Calculated properties

| Crystal | Symmetry | System | Theory | Remark | Result | experiment |
|---|---|---|---|---|---|---|
| InGa2BSb3P | Cm | +2% biaxial strain in the (010) plane | PBEsol | doubtful | ΔE vs. the undeformed cell 6.975 meV per atom | - |
| orthorhombic Al3 N4 Y1 | Pmm2 | - | r2SCAN | - | calculated bandgap energy 2.35 eV | - |
| NbRh3 | Pm-3m | +3% biaxial strain in the (110) plane, other dimensions held | HSE06 | - | lowest q = 0 optical phonon frequency ν<sub>opt</sub> (minus sign if imaginary) 98.65 1/cm | - |
| wurtzite silicon carbide | - | under +1.5% shear between [1-100] and [0001] | PBEsol | - | calculated bandgap energy 2.09 eV | unstrained SiC (2H, P63mc): band gap = 3.3 eV |
| half-Heusler HfIrSb | - | - | PBEsol | - | C<sub>44</sub> 81.30 GPa; Poisson's ratio (Hill) 0.306; longitudinal sound speed in the polycrystalline material 4.536 km/s; polycrystalline shear wave velocity 2.400 km/s; elastic Debye temperature θ<sub>D</sub> 291.9 K | - |
| rhombohedral Al2 Ga3 P2 Sb3 | R3m | (0001) biaxial strain, ε = +1% | PBEsol | - | calculated bandgap energy 0.17 eV | - |
| InAsS4 | I-4 | - | r²SCAN+D4 | - | hole effective mass m<sub>h</sub>* harmonically averaged over directions 0.920 m0 | - |
| tetragonal Ca1 Cd1 K2 Sb2 | P-4m2 | +2.4% uniaxial deformation along [100] | r²SCAN+rVV10+SOC | - | atomic volume 34.5 Å^3/atom | - |
| tetragonal Ag2 Ge1 La1 Si1 | I4mm | (001) biaxial strain, ε = -1.2% | r2SCAN | - | lowest q = 0 optical phonon frequency ν<sub>opt</sub> (minus sign if imaginary) 86.06 1/cm | - |
| cubic B1 Pt2 | Fm-3m | - | HSE06 | doubtful: it includes the strain energy of another functional's geometry | formation energy from the elements -0.30 eV atom⁻¹ | - |
| Ag2NaTa3O9 | P-3m1 | - | optB86b-vdW | doubtful | average electron effective mass 0.42 m0 | - |
| GaN (gallium nitride) | - | +2.4% strain along [1-100], no Poisson relaxation | PBEsol+D3 | - | ΔE vs. the undeformed cell 6.733 meV per atom; uniaxial tensile stress (negative in compression) 7.799 GPa | - |
| Al5Sb3As2 | Cm | +2.25% biaxial strain in the (001) plane, other dimensions held | r2SCAN | - | lowest q = 0 optical phonon frequency ν<sub>opt</sub> (minus sign if imaginary) 67.13 1/cm | - |
| tetragonal Ca1 Hf2 Pt3 | P4/mmm | - | PBEsol | - | density of electronic states g(E) within roughly 0.2 eV on either side of the Fermi level 0.589 states/eV per atom; isotropic shear modulus μ (Hill approximation) 36.26 GPa; Young's modulus (Voigt–Reuss–Hill average) 98.85 GPa; C<sub>11</sub> 156.1 GPa; C<sub>12</sub> 116.8 GPa; C<sub>13</sub> 88.14 GPa | - |
| Y3Ni2Ag | P4/mmm | - | LDA | - | density of electronic states g(E) within roughly 0.2 eV on either side of the Fermi level 0.768 states/eV per atom | - |
| trigonal Cs1 F6 Li1 Zn1 | P312 | lattice fixed to that of CsLiHgF<sub>6</sub> | r²SCAN+D3(BJ)-ATM | - | density of electronic states g(E) within roughly 0.2 eV on either side of the Fermi level 1.189 states/eV per atom | - |
| tetragonal Br4 Cr1 Rb2 | I4/mmm | lattice fixed to that of Rb<sub>2</sub>CrCl<sub>4</sub> | r2SCAN | - | net spin moment 0.57 Bohr magnetons per atom | - |
| monoclinic C1 Si6 Sn1 | Pm | - | PBEsol | - | formation energy from the elements 0.22 eV atom⁻¹ | - |
| cubic Au1 In1 Li2 | F-43m | - | PBEsol | - | density of electronic states g(E) within roughly 0.2 eV on either side of the Fermi level 0.303 states/eV per atom; average band velocity magnitude at E<sub>F</sub> 10.62 10⁵ m/s; ħω_p (directional average) 7.466 eV; (ρλ)_avg over directions 9.716 10⁻¹⁶ Ω m² | - |
| rhombohedral Cd2 Mg1 O5 Zn2 | R3m | (10-10) biaxial strain, ε = +1% | r²SCAN+rVV10 | - | atomic volume 13.4 Å^3/atom | - |
| cubic In6 Ti1 | Fm-3m | - | HSE06 | - | calculated bandgap energy 0.00 eV | - |
| tetragonal La3 Sr1 Zn2 | P4/mmm | - | PET-OMAD-S (machine-learned potential) | - | isotropic shear modulus μ (Hill approximation) 13.26 GPa; Young's modulus (Voigt–Reuss–Hill average) 34.39 GPa; C<sub>11</sub> 45.33 GPa; C<sub>12</sub> 32.60 GPa; C<sub>13</sub> 20.48 GPa; C<sub>33</sub> 29.62 GPa | - |
| tetragonal Al2 Ga1 N4 Sc1 | P-42m | -1.5% uniaxial deformation along [001] | SCAN | - | calculated minimum direct band gap 3.888 eV | - |
| triclinic Cd2 S1 Se2 Te1 Zn2 | P1 | - | AM05 | - | atomic volume 25.9 Å^3/atom | - |
| orthorhombic Ag1 Cu3 Ni1 | Imm2 | (001) biaxial strain, ε = +1.5% | r2SCAN | without LO-TO splitting | highest phonon wavenumber at q = 0 (without LO–TO splitting) 249 1/cm | - |
| monoclinic Al2 As5 In4 N1 | Pm | - | HSE06 | - | formation energy from the elements -0.28 eV atom⁻¹ | - |
| Sr2Sc2Si2PN5 | P1 | - | r2SCAN | - | atomic volume 15.3 Å^3/atom | - |
| monoclinic Cd4 Se3 Te1 | Pm | - | PBEsol | - | formation energy from the elements -0.51 eV atom⁻¹ | - |
| D019 MoRh<sub>3</sub> | - | - | PBEsol | - | atomic volume 13.8 Å^3/atom | volume = 14.02 Å³/atom (diffraction) |
| monoclinic Ge2 Si2 Sn1 | Cm | - | HSE06 | - | atomic volume 23.8 Å^3/atom | - |
| CsCl-type ruthenium aluminide | - | - | PBEsol | - | density of electronic states g(E) within roughly 0.2 eV on either side of the Fermi level 0.773 states/eV per atom; average band velocity magnitude at E<sub>F</sub> 5.698 10⁵ m/s | - |
| monoclinic Na2 Rb1 S6 Sc3 | Cm | - | HSE12 | doubtful | average electron effective mass 0.79 m0 | - |